{"compound": "4H-zinc sulfide", "space_group": "P6_3mc", "system": "[0001] axis strained by +2%, remaining dimensions unchanged", "method": "HSE06@PBE", "calculated band gap [eV]": 3.27, "measured": "unstrained ZnS (4H, P63mc): band gap = 3.85 eV"}
{"compound": "HfPoSe4", "space_group": "P2/m", "method": "rVV10", "calculated band gap [eV]": 0.92}
{"compound": "Ga2S3 (gallium(III) sulfide)", "space_group": "R-3m", "system": "at 6 gigapascals", "method": "r2SCAN+D3(BJ)", "calculated band gap [eV]": 0.00, "measured": "Ga2S3 (Cc) at ambient pressure: band gap = 2.8 eV"}
{"compound": "PbNb2O6 (lead metaniobate)", "space_group": "Pmma", "method": "GAM", "calculated band gap [eV]": 1.69}
{"compound": "MgTaRuAu", "space_group": "F-43m", "method": "DFT (LDA)", "calculated band gap [eV]": 0.00}
{"compound": "CF5NS2", "space_group": "P-1", "method": "r2SCAN+D3(BJ)", "calculated band gap [eV]": 3.50}
{"compound": "PbVS3", "space_group": "Cmc2_1", "system": "(001)-layered antiferromagnetic order", "method": "DFT-r2SCAN", "calculated band gap [eV]": 0.51}
{"compound": "SnBr2 (tin(II) bromide)", "space_group": "Pnma", "method": "GW (G0W0@r2SCAN)", "calculated band gap [eV]": 3.59, "measured": "band gap = 3.4 eV (powder, 300 K, diffuse reflectance)"}
{"compound": "MnRhCoAl", "space_group": "F-43m", "method": "LDA+SOC", "calculated band gap [eV]": 0.00}
{"compound": "BaPbBr", "space_group": "R-3m", "system": "at the lattice parameters of BaPbI", "method": "HSE06+D3(BJ)", "calculated band gap [eV]": 0.00}
{"compound": "Al2SeSCl2", "space_group": "Pm", "system": "+2.4% [010] uniaxial strain", "method": "HSE06+D3", "calculated band gap [eV]": 4.54}
{"compound": "HgZnSSe", "space_group": "P2/m", "method": "DFT-HSE06", "calculated band gap [eV]": 0.00}
{"compound": "Cs3MoO3H3", "space_group": "R3", "system": "+1% [1-100] uniaxial strain", "method": "DFT-HSE06", "calculated band gap [eV]": 4.10}
{"compound": "La2Ir4GaSi3", "space_group": "P-4m2", "method": "r2SCAN+SOC", "calculated band gap [eV]": 0.00}
{"compound": "BaNiSn3", "space_group": "I4mm", "method": "DFT-HSE06", "calculated band gap [eV]": 0.00}
{"compound": "Mg2TiO4", "space_group": "Imma", "method": "DFT-HSE06", "calculated band gap [eV]": 5.19}
{"compound": "AuLi4", "space_group": "I4/m", "method": "DFT-PBEsol", "calculated band gap [eV]": 0.00}
{"compound": "Mg2Pt2Ga", "space_group": "Immm", "method": "DFT-PBEsol", "calculated band gap [eV]": 0.00}
{"compound": "GeF4 (germanium tetrafluoride)", "space_group": "C2/c", "system": "(010)-plane biaxial strain: +3%", "method": "HSE06+D3", "calculated band gap [eV]": 8.34}
{"compound": "RbLiAg2Te2", "space_group": "P-3m1", "method": "DFT-PBEsol", "calculated band gap [eV]": 0.62}
{"compound": "ordered In0.75Al0.25P", "space_group": "R-3m", "system": "at 6 gigapascals", "method": "DFT-HSE06", "calculated band gap [eV]": 0.00, "measured": "In0.75Al0.25P (alloy, P63mc): band gap = 2.05 eV (nanostructure, 300 K, cathodoluminescence)"}
{"compound": "B20 CoSi", "space_group": "P213", "system": "+1% uniaxial strain along [111]", "method": "DFT-HSE06", "calculated band gap [eV]": 0.00}
{"compound": "ZnBr3", "space_group": "C2", "method": "DFT-HSE06", "calculated band gap [eV]": 3.50}
{"compound": "Mg4RhNi2Ag", "space_group": "R-3m", "method": "PBEsol+DMFT", "calculated band gap [eV]": 0.00}
{"compound": "Sn2PtS6", "space_group": "P-3m1", "method": "vdW-DF3-opt1", "calculated band gap [eV]": 0.53}
{"compound": "TiVPt2Se8", "space_group": "P2/m", "method": "GAM", "calculated band gap [eV]": 0.00}
{"compound": "Cs2KYBr6", "space_group": "I4/mmm", "method": "PBE0", "calculated band gap [eV]": 6.15}
{"compound": "C20H10N2", "space_group": "P-1", "system": "at 6 gigapascals", "method": "RS-DDH", "calculated band gap [eV]": 1.54}
{"compound": "Zr2As2Te", "space_group": "Immm", "method": "HSE12", "calculated band gap [eV]": 0.00}
{"compound": "FrCsNaSb", "space_group": "P-3m1", "method": "DFT-HSE06", "calculated band gap [eV]": 0.81}
{"compound": "Nb3Mo3Ni2", "space_group": "P4mm", "method": "WC", "calculated band gap [eV]": 0.00}
{"compound": "BaSrLaTaO6", "space_group": "Cm", "system": "[001] axis strained by +3%, remaining dimensions unchanged", "method": "AM05", "calculated band gap [eV]": 3.56}